crystal	space group	observed	functional	result
double perovskite Cl6Cs2LaNa	-	-	HSE	calculated lowest direct bandgap 6.52 eV
CsNa2Sb	Pmmn	-	HSE	calculated lowest direct bandgap 0.95 eV
Au2BaO2	I41/amd	-	HSE	calculated lowest direct bandgap 2.52 eV
Al2Cs2O7Sb2	P-3m1	-	HSE	calculated lowest direct bandgap 4.87 eV; calculated band gap in the presence of spin-orbit coupling 4.63 eV; volumetric mass density 4.30 g cm⁻³; formation energy ΔEcp relative to the most competing phases 56 meV atom⁻¹
NaPSSn	I212121	-	HSE	calculated lowest direct bandgap 2.13 eV
F3LiSn	R3m	-	HSE06+D3	calculated lowest direct bandgap 5.16 eV; volumetric mass density 4.65 g cm⁻³
BiIRa2	R-3m	-	HSE	calculated lowest direct bandgap 1.44 eV
Ba2LuO6W	Fm-3m	-	HSE	calculated lowest direct bandgap 1.22 eV
BeHAsO4·H2O	P1	-	r2SCAN+rVV10	calculated lowest direct bandgap 5.23 eV
CuCdBS3	Cc	-	HSEsol	calculated lowest direct bandgap 2.95 eV; volumetric mass density 4.64 g cm⁻³
OPb	Cmc21	OPb (P4/nmm): smallest direct gap = 2.84 eV (300 K, optical absorption); OPb (phase not stated): density = 9.53 g/cm³	HSE06+D3	calculated lowest direct bandgap 2.25 eV; volumetric mass density 9.84 g cm⁻³; formation energy ΔEcp relative to the most competing phases 56 meV atom⁻¹
double perovskite Ba2BiLuO6	-	-	HSE	calculated lowest direct bandgap 3.52 eV